DFT results

crystal	symmetry	system	theory	remark	result	measured
KLaNb2O6	P4/mmm	-	r²SCAN	-	a 4.047 angstrom; c-axis length 8.010 angstrom; calculated density 5.821 g/cm³; average distance from each atom to its closest neighbor 2.170 angstrom; smallest first-neighbour distance of niobium 1.986 angstrom; first-shell Nb bond distance (max.) 2.030 angstrom	-
NiAs-type MoN	P63/mmc	+2% biaxial strain in the (0001) plane	GGA-PBEsol	-	atomic volume 10 Å³ per atom	unstrained MoN (P63mc): volume 10.01 Å³/atom (diffraction)
spinel cadmium thiochromite	Fd-3m	+1% biaxial strain in the (001) plane, other dimensions held	GGA-PBE	without LO-TO splitting	top zone-centre optical mode 357 cm^-1	unstrained CdCr2S4 (cubic spinel, Fd-3m): highest zone-centre phonon 396 cm⁻¹ (single crystal, Raman scattering)
ordered PtGe0.5Si0.5	P2_1/m	+1% biaxial strain in the (001) plane, other dimensions held	AM05	-	theoretical VBM–CBM gap 0.0 eV	-